Calculated properties

formula, space group, system, method, remark, result, measured
NiGeSb(010) surface, P21/c, spin polarisation off, RPBE, -, surface energy 0.6 J/m², -
Cu4Te3Se, Pmm2, -, DFT (r2SCAN), -, formation energy -0.1 eV per atom, -
SnAg2BaS4, I222, -, hybrid DFT (HSE06), -, formation energy -0.9 eV per atom, -
Cu4NaS4, P-3m1, -, DFT (r2SCAN), -, bulk modulus 66 GPa, -
Ga11Co4Mn9, C2/m, -, DFT (r2SCAN), -, energy of the cheapest swap of two unlike atoms -0.03 eV, -
FeY2C2, C2/m, -, r²SCAN+rVV10, -, volume 16 Å³ per atom, -
Rh12Dy2As7, P-3, -, DFT (r2SCAN), -, volume 16 Å³ per atom, -
RhTa, Pmma, -, DFT (r2SCAN), -, formation energy -0.5 eV per atom, -
PtLa3Ge3, Imm2, -, DFT (r2SCAN), -, calculated band gap 0.0 eV, -
IrNd3Si2(101) surface, Pnma, -, DFT (r2SCAN), -, work function 2.6 eV, -
B2 GaNi(110) surface, Pm-3m, spin polarisation off, DFT (LDA), -, work function 5.0 eV, -
C15 Fe2Hf(311) surface, -, -, DFT (r2SCAN), "on (311), next to Fe and Hf", energy of H2O's fragments side by side in r2SCAN -3.05 eV, -
Mn11Cu7O24, P1, -, DFT (r2SCAN), the magnetic order is undecided, largest atomic moment 3.33 μB; magnetisation 0.16 T; lead of parallel spins over the best other order -15 meV per magnetic atom, -
In15BTe8S16, Cm, -, HSEsol, -, magnetic moment 0.0 μB per atom, -
PbCd3Ca4, I4/mmm, -, r²SCAN+rVV10, -, density 5.29 g/cm³; energy above competing phases 21 meV/atom; cohesive energy 2.47 eV/atom; states at Fermi level 0.44 per eV per atom, -
Nb3V2Ge3, P63/mcm, -, DFT (r2SCAN), -, formation energy -0.5 eV per atom, -
CsCl-type CoTi, -, -, OFR2, -, formation energy -0.4 eV per atom, "formation enthalpy -82.6 kJ/mol (298 K, direct synthesis calorimetry)"
Ga2NiZr6, P-62m, -, DFT (r2SCAN), -, bulk modulus 113 GPa, -
CuAg, P4/mmm, -, DFT (r2SCAN), -, density 9.88 g/cm³; energy above competing phases 123 meV/atom; cohesive energy 3.26 eV/atom; states at Fermi level 0.27 per eV per atom, CuAg (amorphous): density 9.75 g/cm³ (metallic glass)
Cu2V3, I4/mmm, -, DFT (r2SCAN), -, bulk modulus 154 GPa, -
InS, Pnnm, sodium replacing indium (Na_In), "the study of a defect (r²SCAN, against HSE06's band edges)", -, "defect's formation energy in mid-gap, under the growth that favours it 2.40 eV", -
Ga3Zn3Sc2, Pmmm, -, DFT (r2SCAN), -, magnetic moment 0.0 μB per atom, -
SnTi2N, P63/mmc, -, DFT (r2SCAN), -, elongation of the equilibrium shape 1.28; flatness of the equilibrium shape 1; share of the equilibrium shape on its main form of face 42 %; mean surface energy of the equilibrium shape 1.358 J/m²; formation energy of a 5 nm particle -1.004 eV per atom; sphericity of the equilibrium shape 0.94, -
VGaF6, R-3, -, HSEsol, -, calculated band gap 3.5 eV, -
Ni5GeP(101) surface, P4/mmm, spin polarisation off, DFT (PBEsol), -, surface energy 2.0 J/m², -
TiAgLaO4, P4/nmm, -, HSEsol, -, volume 13 Å³ per atom, volume 13.31 Å³/atom (diffraction)
Pb4PdRh, I422, -, DFT (PBEsol), -, volume 22 Å³ per atom, -
Sn5(BF4)F9, P21/c, -, r²SCAN+rVV10, -, volume 16 Å³ per atom, volume 16.84 Å³/atom (diffraction)
LiCu3S3, R-3, -, DFT (r2SCAN), -, shear modulus 15 GPa; Young's modulus 42 GPa, -
Ba2AuScO4, P4/mmm, -, "HSE06 with spin-orbit coupling where it matters, over all directions", -, electron effective mass 0.98 electron masses, -
Bi3Al5O12, Ia-3d, -, DFT (r2SCAN), -, depth of the self-trapped hole's level 0.98 eV; hole self-trapping energy 0.303 eV, -
Lu5NiPb3, P63/mcm, -, r²SCAN+rVV10, -, volume 25 Å³ per atom, -